First-principles data

Measurements on unstrained Fe3Ge (Fm-3m) find a saturation moment per atom of 1.323 μB (saturation magnetisation). Calculations on Fe3Ge (Fm-3m) (+1.5% uniaxial strain along [111], other dimensions held) with MS2 yield a net spin moment of 1.5 μ_B/atom.
With BLYP, we obtain for intermetallic HfMn3Ga8 (P3m1, No. 156) (at a pressure of 3 GPa) a net spin moment of 0.8 μ_B/atom.
With hybrid DFT (HSE06), we obtain for intermetallic URuGa5 (P4/mmm, No. 123) (under +3.6% shear between [110] and [001]) (remark: not the ground state) a net spin moment of 0.3 μ_B/atom.
Calculations on the uranium cobalt germanide UCo2Ge2 (I4/mmm, No. 139) (under biaxial strain of +1.6% in the (001) plane) with OFR2 (remark: doubtful: the run may have ended in a false, metastable or unconverged electronic or spin state) yield a net spin moment of 0.1 μ_B/atom.
Calculations on the lithium zirconium cobalt silicide LiZrCoSi (P42/mmc, No. 131) with DFT (PBEsol) yield a net spin moment of 0.1 μ_B/atom.
Calculations on intermetallic TiCoNi2 (P4/mmm, No. 123) (under biaxial strain of +2% in the (001) plane) with DFT (LDA) yield a net spin moment of 0.1 μ_B/atom.
Calculations on the strontium manganese telluride SrMn2Te3 (P-3m1, No. 164) with mTASK (remark: not the ground state) yield a net spin moment of 1.7 μ_B/atom.
Calculations on W2MoVTe8 (P3m1) (-1.5% biaxial strain in the (0001) plane) with MS0 yield a net spin moment of 0.1 μ_B/atom.